Compound, Space group, Case, Method, Remark, Result, experiment
Mo₉S₂₆ (molybdenum sulfide), Cm, -, DD-r²SCANH with spin-orbit coupling, -, E_g^dir − E_g (DD-r2SCANH) 0.00 eV, -
(100)-oriented intermetallic Hf₃Pt₃GaSn₂ surface, Imm2, -, r²SCAN, -, γ_surf 1.84 J m⁻², -
CuMg₃₀BSe₃₂, P4̄3m, -, HSEsol, -, E_f -1.31 eV atom⁻¹, -
(112̄0)-oriented Li₃Ti₃Ta₅Co₈Si₈ surface, R3m, spin-paired calculation, r²SCAN, -, electron work function 3.58 eV, -
LuHf₂N₂ (lutetium hafnium nitride), R3̄m, neutral missing N atom, r²SCAN, -, vacancy-induced Δμ_tot 0.00 μ_B, -
Sr₂Bi₂O₇ (strontium bismuth oxide), Fd3̄m, -, r²SCAN, -, E_f -1.84 eV atom⁻¹, -
Bi₂Se₃ (bismuth selenide), C2/c, -, rev-vdW-DF2, -, calculated energy gap 0.06 eV, "Bi2Se3 (tetradymite, R-3m): band gap 0.27 eV (298 K)"
Li₂Cr₂O₇ (lithium chromium oxide), C2/c, -, r²SCAN, -, total magnetic moment per atom 0.00 μB/atom, -
intermetallic RhCu₃Be₄, P4/mmm, -, r²SCAN, -, E_f -0.26 eV atom⁻¹, -
Ho2MgZrO6, P21/c, -, HSE, -, E_f -3.47 eV atom⁻¹, -
Y₂ZnF₈ (yttrium zinc fluoride), I4̄, -, r²SCAN, -, total magnetic moment per atom 0.00 μB/atom, -
K2Sn2W3O12, I213, (310) surface, r²SCAN, -, γ_surf 0.36 J m⁻², -
Sc₂Ge₂O₇, Fd3̄m, -, "a learned potential, harmonic, on a structure that the potential relaxed and DFT didn't", -, "lowest Γ-point optical phonon frequency from a machine-learned potential (negative if imaginary) 76 cm⁻¹; highest zone-centre mode wavenumber from an ML force field neglecting LO/TO splitting 867 cm⁻¹; lowest vibrational wavenumber among modes that double the unit cell (machine-learned force field, negative when imaginary) 76 cm⁻¹; frequency of the most unstable phonon mode with a machine-learned interatomic potential (negative, or 0 if all modes are stable) 0 cm⁻¹; maximum phonon frequency (machine-learning potential) 898 cm⁻¹; average vibrational frequency calculated with a machine-learned force field 423 cm⁻¹", -
CoPtO2, R-3m, -, r²SCAN+U, -, volume per atom 10.3 Å3/atom, -
LiCuAl₂S₄ (lithium copper aluminum sulfide), I4̄, -, r²SCANh, -, calculated energy gap 3.46 eV, -
intermetallic CaGa₄, I4/mmm, -, r²SCAN, -, volume per atom 19.9 Å3/atom, -
FeSb₂ (iron antimonide), Pnnm, -, r²SCAN, -, volume per atom 21.1 Å3/atom, volume 20.32 Å³/atom (diffraction)
ScPt5Te2, I4/mmm, (001) surface, r²SCAN, -, electron work function 4.11 eV, -
CaPb₂WO₆ (calcium lead tungsten oxide), P2₁/c, -, r²SCAN+rVV10, -, bulk modulus 134 GPa, -
Hf₈N (hafnium nitride), Pnnm, (122)-oriented surface, r²SCAN, -, γ_surf 2.08 J m⁻², -
Mn2Ni3Sb4, P42/m, -, r²SCAN, -, maximum local magnetic moment 3.81 μ_B; saturation magnetisation μ_0M_s 0.00 T; unsigned degree of spin polarisation at E_F 0.00 %; FM stabilisation energy against the most favourable competing order -49 meV per magnetic atom, -
(112̄3)-oriented intermetallic Y₂RuIr₃ surface, R3̄m, -, r²SCAN, -, γ_surf 2.09 J m⁻², -
(0001)-oriented Ni3Sn-type UPt₃ surface, -, -, GGA-PBEsol, -, electron work function 4.47 eV, -
Hf₂NbRh₂B₃ (hafnium niobium rhodium boride), Cmcm, (010)-oriented surface, GGA-PBEsol, -, γ_surf 1.82 J m⁻², -
RbMgSb (rubidium magnesium antimonide), P4/nmm, -, r²SCAN, -, volume per atom 34.1 Å3/atom, -
intermetallic NiPt, Pm, -, r²SCAN, the magnetic order is undecided, total magnetic moment per atom 0.60 μB/atom, "Ni0.5Pt0.5 (alloy, Fm-3m): saturation moment per atom 0.22 μB (average moment per atom)"
Cu₃Zn₂TaO₆ (copper zinc tantalum oxide), C2/m, -, "the study of doping limits (r²SCAN, against HSE06's band edges)", -, p-type pinning level E_pin − E_VBM 0.09 eV; CBM energy minus n-type Fermi-level pinning energy 1.72 eV, -
Mg₉In₁₄GeS₃₂, R3m, -, r²SCAN, -, volumetric mass density 3.90 g cm⁻³; energy above the lowest-energy combination of other phases 30 meV/atom; E_coh per atom 3.66 eV atom⁻¹, -
Zr2Bi2N, P-3m1, -, r²SCAN, -, volume per atom 22.5 Å3/atom, -
LiF, P63/mmc, -, r²SCAN, -, total magnetic moment per atom 0.00 μB/atom, -
KTl₄In₅Se₁₀ (potassium thallium indium selenide), I4/mcm, -, r²SCAN+rVV10, -, volumetric mass density 6.60 g cm⁻³; energy above the lowest-energy combination of other phases 0 meV/atom; E_coh per atom 3.27 eV atom⁻¹, -
Ce₈Pt₂HfO₂₀ (cerium platinum hafnium oxide), C2, -, r²SCAN+U, -, total magnetic moment per atom 0.00 μB/atom, -